With PBE+D3(BJ), we obtain for tetradymite-type Sb<sub>2</sub>SeTe<sub>2</sub> in R-3m, No. 166 a V/N of 29.6 Å³/atom. Experimentally, it has a volume of 30.32 Å³/atom (302 K, diffraction).

With DFT (LDA), we obtain for a Pb-for-Y substitution in scandium yttrium aluminum nitride (ScYAlN<sub>3</sub>) in P3m1, No. 156 (on 1 of 4 sublattice sites) (remark: doubtful) a total magnetic moment per cell of 0.153 μ_B and a largest local magnetic moment (spin contribution) of 0.029 μ_B.

With DFT-PBEsol, we obtain for a neutral Ta-on-Al antisite (site 2 of 3) in TaNbAl6 in Cmmm (32-atom cell) an average DOS within approximately ±0.4 eV of the Fermi level of 0.269 states/eV per atom.

With DFT-PBEsol, we obtain for a Pb-for-Al substitution in ordered In<sub>0.5</sub>Al<sub>0.5</sub>N in R3m, No. 160 (on 1 of 7 sublattice sites) a ΔE<sub>sub</sub> of 4.26 eV.

Calculations on the GeLi<sub>4</sub>O<sub>6</sub>Si (010) surface in Cm, No. 8 (14.2 Å thick film) with DFT-PBEsol yield an ionization potential of 6.04 eV.

With DFT-PBE, we obtain for a La-for-Ca substitution in CaClF in P6<sub>3</sub>/mmc, No. 194 (on 1 of 8 sublattice sites) (remark: doubtful: the moment doesn't fit the electron count, so bands are partly filled on this k-mesh) a total magnetic moment per cell of 0.778 μ_B and a largest local magnetic moment (spin contribution) of 0.261 μ_B.

Calculations on As substituting for Si (10-fold site) in CoNiSi4 in R-3m (25% As) with DFT (LDA) yield an a-axis length of 3.827 Å, a lattice parameter c of 18.82 Å, a doped-site bond distance d<sub>avg</sub>, averaged over the 10 nearest neighbours of 2.589 Å and a per-atom volume change ΔV/V<sub>0</sub> of 6.511 %.

With DFT-PBE, we obtain for Pt on a lattice site (site 1 of 2) in 4H-Ag (25% Pt doping) an a-axis length of 2.858 Å, a lattice parameter c of 9.612 Å, a doped-site bond distance d<sub>avg</sub>, averaged over the 12 nearest neighbours of 2.875 Å and a per-atom volume change ΔV/V<sub>0</sub> of -4.727 %.

Calculations on the Cu (111) surface in Fm-3m, No. 225 (8.4 Å thick film) with DFT-r2SCAN yield a work function Φ of 4.78 eV. Experimentally, it has a work function of 4.94 eV (fcc, single crystal, (111) face, photoemission).

With DFT-PBEsol, we obtain for a (11-20)-oriented slab of ordered Sc<sub>0.5</sub>Al<sub>0.5</sub>N (~8 Å thick ({110} of the parent cubic lattice)) an a-axis length of 5.197 Å, a b-axis lattice constant of 5.251 Å, an average nearest-neighbor distance of 2.011 Å and a geometric thickness (center to center of the outermost atoms) of 6.144 Å.

With DFT-HSE06, we obtain for neutral Se on the Pt site in a sheet of platinum selenide (PtSe<sub>2</sub>) (36-atom host supercell) an ionization potential of 5.84 eV.

With GFN1-xTB (tight binding), we obtain for a N-for-C substitution (site 1 of 2) in CGe<sub>2</sub>Si<sub>3</sub> in Cm, No. 8 (on 1 of 6 sublattice sites) an average DOS within approximately ±0.4 eV of the Fermi level of 0.113 states/eV per atom.

With PBE+D3, we obtain for the AlBP<sub>2</sub> (11-20) surface in R3m, No. 160 (8.8 Å thick film) an ionization potential of 5.08 eV.

Calculations on a Ti-for-Ta substitution in tantalum iridium oxide (TaIrO<sub>4</sub>) in Pmn2<sub>1</sub>, No. 31 (on 1 of 4 sublattice sites) with DFT-PBEsol yield a ΔE<sub>sub</sub> of -1.49 eV.

With LDA (VWN), we obtain for the (110) surface of RuCoAl<sub>2</sub> intermetallic in P4/mmm, No. 123 (4.1 Å thick film) an average DOS within approximately ±0.2 eV of the Fermi level of 1.510 states/eV per atom.

With PET-OMat-S (machine-learned potential), we obtain for a neutral Ni vacancy in ZrNi4Zn in F-43m (24-atom cell, from the pure elements) an E<sub>f</sub> of 1.55 eV.